Computed values

formula, symmetry, system, experiment, method, volume [Å³ per atom]
K2Na2CdP2, R-3m, -, -, r2SCAN meta-GGA, 31.2
AgAlI4, I-4, -, -, r2SCAN meta-GGA, 41.3
Sr3Fe4O9, Im-3, -, -, r²SCAN+U, 16.5
LiZnBeAlO4, I-4, -, -, r²SCAN+rVV10, 9.3
rock-salt thorium mononitride, -, -, volume 17.01 Å³/atom (diffraction), r2SCAN meta-GGA, 17.3
Ba2BiGaO5, P21, -, -, r²SCAN+U, 16.9
La2Yb2Te5, Pnma, -, -, r²SCAN+rVV10, 32.5
BPF6, P3, -, -, r²SCAN+rVV10, 14.0
Al5C3, P31m, spin-paired calculation, -, r²SCAN+rVV10, 12.8
Mg2Cr3MoTe8, R-3m, -, -, r²SCAN+rVV10, 28.1
SmFe4B, P6/mmm, -, -, r2SCAN meta-GGA, 13.4
ditungsten pentoxide, C2/c, -, -, r²SCAN+U, 11.8
CdCoS2, R3m, -, -, r2SCAN meta-GGA, 21.6
Hf2S5, P42/nmc, -, -, r²SCAN+rVV10, 17.0
Cu5AgP2, P4/nmm, -, -, r²SCAN+rVV10, 13.6
InTi3N5, P4/nmm, -, -, r2SCAN meta-GGA, 13.3
Tl2ZnSnTe4, I-42m, -, -, r²SCAN+rVV10, 31.7
Tm4FeVO10, P1, -, -, r²SCAN+U, 12.1
GdBrCl, Pm, -, -, r²SCAN+rVV10, 28.6
Cu4WO5, C2, -, -, r2SCAN meta-GGA, 13.0
MnSeO3, Pnma, -, volume 12.33 Å³/atom (diffraction), r²SCAN+U, 12.4
IrWSe5, P1, spin-paired calculation, -, r²SCAN+rVV10, 21.8
BaLaYHfO6, P21, -, -, r2SCAN meta-GGA, 14.9
beta-platinum(IV) oxide, -, -, -, r2SCAN meta-GGA, 10.7